DFT results

GGA-PBE run on Al2CS(11-20) (R3m), 6.8 Å film (remark: doubtful: the gap is so narrow that the bands may be crossed or inverted) finished: calculated bandgap = 0.14 eV
GGA-PBEsol run on tetragonal perovskite BaPbO3(100), 9.0 Å film finished: calculated bandgap = 0.43 eV
PBE0@PBE run on Si3GeSn2 (I-4m2) finished: calculated bandgap = 1.37 eV
HSEsol run on In4HfGeSi2O14 (Cm) finished: calculated bandgap = 4.13 eV
GGA-PBE run on cadmium zinc sulfide (CdZn2S3) (I-4m2), (100) facet, 7.9 Å film finished: calculated bandgap = 1.96 eV
HSE06 run on ordered Ga0.4Al0.6As(11-20) (Cm), 4.0 Å film finished: calculated bandgap = 2.52 eV
LDA run on orthorhombic PtGe(100), 11.5 Å film finished: calculated bandgap = 0.00 eV [measured: bulk PtGe (B31, Pnma): band gap = 0 eV (a metal, no gap)]
HSE06 run on ordered Mg0.5Zn0.5O(11-20) (P3m1), 9.8 Å film finished: calculated bandgap = 3.77 eV [measured: Mg0.5Zn0.5O (alloy): band gap = 4.5 eV (film)]
GGA-PBEsol run on ordered Hf0.75Zr0.25Se2, free-standing 2D crystal finished: calculated bandgap = 0.56 eV
HSEsol run on lead telluride (PbTe), film with its surfaces parallel to the (010) planes, about 8 Å thick, with S for the outermost Te finished: calculated bandgap = 0.96 eV
GGA-PBE run on scandium aluminum indium nitride (Sc3AlInN5) (Cm) finished: calculated bandgap = 1.29 eV
HSE06@PBE run on Mg3ZnO4, (100) film, about 8 Å thick finished: calculated bandgap = 4.00 eV
r²SCAN run on Sn3Ge2 (Cm) finished: calculated bandgap = 0.00 eV
GGA-PBEsol run on GeTe(001) (Pnma), 6.4 Å film finished: calculated bandgap = 0.65 eV [measured: bulk GeTe (amorphous): optical gap = 0.5 eV (300 K, photon energy where absorption coefficient is 100 cm-1, optical absorption)]
GGA-PBE run on YNbO4 (P2/c), (001) surface, 10.5 Å film finished: calculated bandgap = 3.50 eV [measured: bulk YNbO4 (monoclinic fergusonite, C2/c): band gap = 4.56 eV (powder, 300 K, diffuse reflectance)]
r²SCAN run on indium gallium antimonide (In2GaSb3) (Imm2), (100) facet, 6.8 Å film finished: calculated bandgap = 0.40 eV
HSE06+D3(BJ) run on bismuth telluride (Bi2Te3) (R-3m), free-standing 2D crystal, 1 layer finished: calculated bandgap = 1.51 eV [measured: Bi2Te3 (rhombohedral tetradymite, R-3m): band gap = 0.14 eV (film, 10 layers, 300 K, ARPES)]
GGA-PBE run on wurtzite MgTe(10-10), 4.0 Å film finished: calculated bandgap = 2.84 eV [measured: bulk MgTe (β, wurtzite, P63mc): band gap = 3.49 eV (direct)]
GGA-PBE run on wurtzite InP (P63mc), (10-10) surface, 3.6 Å film finished: calculated bandgap = 1.69 eV [measured: InP (P63mc): band gap = 1.42 eV (nanostructure, 300 K, photoluminescence)]
HSE06 run on ordered Sc0.5Al0.5N(10-10) (R-3m), 4.4 Å film finished: calculated bandgap = 1.02 eV
HSE06@PBE run on ordered Ge0.5Si0.5O2(110) (C222_1), 10.0 Å film finished: calculated bandgap = 5.67 eV
HSE06@PBE run on InGaSSe (P3m1), free-standing 2D crystal, 4 layers finished: calculated bandgap = 1.35 eV
HSE06@PBE run on alpha-PbF2(010) (Pnma), 5.8 Å film finished: calculated bandgap = 5.66 eV [measured: bulk PbF2 (CaF2 type, Fm-3m): band gap = 5.0 eV (approximate)]
HSEsol run on niobium molybdenum sulfide (NbMoS4) (P-6m2) finished: calculated bandgap = 0.00 eV